tetragonal NiHgSi4 [P4/mmm] (under 6 GPa pressure) was studied in LDA, where its DOS near EF (about ±0.2 eV) equals 0.415 states/eV per atom. Within GFN1-xTB (tight binding), monoclinic GeSi2N4 [Pm] ([001] axis strained uniaxially by -2%) is found to have a computed direct gap Eg,dir of 4.295 eV. Within r2SCAN, orthorhombic IrNiGeSi [Pmc21] is found to have a DOS near EF (about ±0.2 eV) of 0.320 states/eV per atom. BN [P63/mmc] (+1% biaxial strain in the (0001) plane, other dimensions held) was studied in rVV10 (remark: without LO-TO splitting), where its maximum zone-center phonon frequency (no LO-TO splitting) equals 1275 1/cm. In the lab, unstrained BN (hexagonal, P63/mmc) shows a highest zone-centre phonon of 1370 cm⁻¹ (Lorentz oscillator parameters from literature infrared data). monoclinic ordered Si0.375Ge0.625 [Cm] (biaxially strained by +1% in the (001) plane) was studied in r2SCAN, where its strain energy equals 2.168 meV per atom and its mean in-plane normal stress in the tension-positive convention equals 1.704 GPa. Within PBEsol, cubic sodium tungstate ([111] axis strained uniaxially by -4.5%) is found to have a strain energy of 6.214 meV per atom and a stress along the uniaxial loading direction (positive for tension) of -3.240 GPa. Ta2GaC MAX phase [P63/mmc] (-0.5% uniaxial strain along [0001]) was studied in PET-MAD-S 1.6 (machine-learned potential), where its strain energy equals 0.220 meV per atom and its stress along the uniaxial loading direction (positive for tension) equals -1.021 GPa. Within PBE, Hg2BiBr [R-3m] is found to have an a-axis length of 4.436 angstrom, a lattice parameter c of 22.04 angstrom, a calculated density of 9.155 g/cm3, a mean nearest-neighbour (NN) spacing of 3.107 angstrom, a distance from mercury to the closest atom in its first coordination shell of 3.061 angstrom and a distance from mercury to the furthest atom in its first coordination sphere of 3.247 angstrom. Within SevenNet-0 (machine-learned potential), LiAgF2 [Cm] is found to have a volume of 12.5 A^3/atom. tetragonal silver gallium telluride [I-42d] was studied in HSE06@PBE, where its computed bandgap equals 0.91 eV. Experiment gives it a band gap of 1.32 eV (chalcopyrite, 298 K, direct). Within PBE, cubic nickel [Fm-3m] (+2.4% equibiaxial strain in (111), other strain components zero) is found to have a net spin moment of 0.62 μB/atom. In experiments on unstrained Ni (fcc, Fm-3m), the saturation moment per atom is 0.6 μB. Within PBE, orthorhombic TiTa [Pmmn] is found to have a DOS near EF (about ±0.2 eV) of 1.080 states/eV per atom.